Simulation summary

In the lab, unstrained GeO2 (rutile, P42/mnm) shows a band gap of 4.68 eV. According to hybrid DFT (HSE06), GeO<sub>2</sub> (Ima2) (+2% uniaxial deformation along [100], cell otherwise fixed) has a theoretical lowest direct band-gap energy E<sub>dir</sub> of 5.700 eV. According to GW (G₀W₀@PBEsol), GaAl2As3 (P3m1) (+2.4% biaxial strain in the (11-20) plane) has a theoretical lowest direct band-gap energy E<sub>dir</sub> of 1.457 eV. According to hybrid DFT (HSE06), K6O2S (P-31m) (at 1.5 GPa) has a theoretical lowest direct band-gap energy E<sub>dir</sub> of 2.072 eV. According to GW (G₀W₀@HSE06), CsZnBiF6 (P312) (-1% biaxial strain in the (10-10) plane) has a theoretical lowest direct band-gap energy E<sub>dir</sub> of 8.171 eV. According to DFT (r2SCAN), SrB<sub>2</sub>PtO<sub>6</sub> (R-3) ((11-20)-plane biaxial strain: +3%, cell clamped out of plane) has a theoretical lowest direct band-gap energy E<sub>dir</sub> of 2.683 eV. At the hybrid DFT (HSE06) level, CdZn4Se4Te (Imm2) (at 1.5 GPa) shows a theoretical lowest direct band-gap energy E<sub>dir</sub> of 1.718 eV. At the MGGAC level, SiSn (Imm2) (under 2 GPa) shows a theoretical lowest direct band-gap energy E<sub>dir</sub> of 0.741 eV. According to LAK, CsLiSeO<sub>4</sub> (F-43m) has a theoretical lowest direct band-gap energy E<sub>dir</sub> of 4.724 eV. At the LDA+SOC level, FrKAg<sub>2</sub>Te<sub>2</sub> (P-3m1) (remark: doubtful: the gap is so narrow that the bands may be crossed or inverted) shows a theoretical lowest direct band-gap energy E<sub>dir</sub> of 0.052 eV. At the DD-r2SCANH level, AgCd<sub>2</sub>InS<sub>4</sub> (I-42m) ((001)-plane biaxial strain: -4.5%, cell clamped out of plane) shows a theoretical lowest direct band-gap energy E<sub>dir</sub> of 2.340 eV. According to hybrid DFT (HSE06), BaAgP (I4<sub>1</sub>md) has a theoretical lowest direct band-gap energy E<sub>dir</sub> of 0.872 eV. According to HISS+SOC, Cu2CdPbS2Se2 (Fmm2) (remark: doubtful) has a theoretical lowest direct band-gap energy E<sub>dir</sub> of 0.652 eV. According to DFT-PBEsol, Cs<sub>2</sub>SCl<sub>4</sub>IBr (I4mm) has a theoretical lowest direct band-gap energy E<sub>dir</sub> of 1.664 eV. At the DFT-PBEsol level, BaSrCdAs<sub>2</sub> (Cmc2<sub>1</sub>) shows a theoretical lowest direct band-gap energy E<sub>dir</sub> of 0.583 eV. According to DFT-PBEsol, Sc2InN3 (Immm) has a theoretical lowest direct band-gap energy E<sub>dir</sub> of 1.592 eV. According to mBJ, CaB<sub>2</sub>SiO<sub>6</sub> (R-3) (-1% (11-20) biaxial strain) has a theoretical lowest direct band-gap energy E<sub>dir</sub> of 8.383 eV. At the DD-r2SCANH level, RbKAuBi (Ama2) shows a theoretical lowest direct band-gap energy E<sub>dir</sub> of 1.828 eV. At the HSE12 level, TlNbO<sub>3</sub> (R3m) shows a theoretical lowest direct band-gap energy E<sub>dir</sub> of 3.019 eV, a directional harmonic mean hole mass ⟨1/m<sub>h</sub>*⟩⁻¹ of 0.504 m_e, an elastic stiffness c11 of 183.8 GPa, an elastic stiffness c12 of 69.13 GPa, an elastic stiffness c13 of 36.51 GPa and an elastic stiffness c33 of 181.0 GPa. At the TM level, Rb2AuCl (Cmcm) (-1.2% uniaxial strain along [010]) shows a theoretical lowest direct band-gap energy E<sub>dir</sub> of 0.251 eV. According to M05, Sr2CaO3 (P-3m1) has a theoretical lowest direct band-gap energy E<sub>dir</sub> of 6.329 eV. Experiment gives unstrained MgTe (F-43m) a band gap of 3.5 eV (quoted in the Experimental column of Table 1). At the DFT (r2SCAN) level, zincblende MgTe (+2.4% [110] uniaxial strain) shows a theoretical lowest direct band-gap energy E<sub>dir</sub> of 3.004 eV. According to hybrid DFT (HSE06), hexagonal cesium potassium palladium germanide (CsKPdGe2) (P-6m2) (+2% biaxial strain in the (10-10) plane, other dimensions held) has a theoretical lowest direct band-gap energy E<sub>dir</sub> of 0.913 eV, a ΔE vs. the undeformed cell of 8.122 meV atom⁻¹ and a mean in-plane normal stress in the tension-positive convention of 1.407 GPa. According to TASK, Na<sub>2</sub>AgAs (Cmcm) has a theoretical lowest direct band-gap energy E<sub>dir</sub> of 1.687 eV. At the BEEF-vdW level, ScOBr (Imma) shows a theoretical lowest direct band-gap energy E<sub>dir</sub> of 3.467 eV. According to DFT-PBEsol, Al<sub>4</sub>BP<sub>5</sub> (R3m) has a theoretical lowest direct band-gap energy E<sub>dir</sub> of 1.069 eV. At the hybrid DFT (HSE06) level, delafossite CuInO<sub>2</sub> (R-3m) (-0.5% [0001] uniaxial strain) shows a theoretical lowest direct band-gap energy E<sub>dir</sub> of 2.647 eV. In the lab, ZnO (P63mc) shows a band gap of 3.28 eV (powder, 300 K, photoluminescence). According to DD-RSH-CAM, ZnO (I4/m) has a theoretical lowest direct band-gap energy E<sub>dir</sub> of 4.271 eV. In the lab, Ga3P2Sb (alloy, F-43m) shows a band gap of 1.7 eV (film, spectroscopic ellipsometry). According to HSE12, Ga3P2Sb (Cm) has a theoretical lowest direct band-gap energy E<sub>dir</sub> of 0.889 eV. According to hybrid DFT (HSE06), SrCa<sub>2</sub>O<sub>3</sub> (P-3m1) has a theoretical lowest direct band-gap energy E<sub>dir</sub> of 5.309 eV. At the DFT (LDA) level, CsY<sub>2</sub>TlSe<sub>4</sub> (P-6m2) shows a theoretical lowest direct band-gap energy E<sub>dir</sub> of 2.114 eV. At the revM11 level, Mg2CdO3 (P-3m1) (+1.6% biaxial strain in the (10-10) plane, other dimensions held) shows a theoretical lowest direct band-gap energy E<sub>dir</sub> of 9.396 eV. Measurements on unstrained Sc2Se3 (Fddd) find a band gap of 2.13 eV. At the hybrid DFT (HSE06) level, Sc<sub>2</sub>Se<sub>3</sub> (Immm) (+0.5% [010] uniaxial strain) shows a theoretical lowest direct band-gap energy E<sub>dir</sub> of 2.215 eV.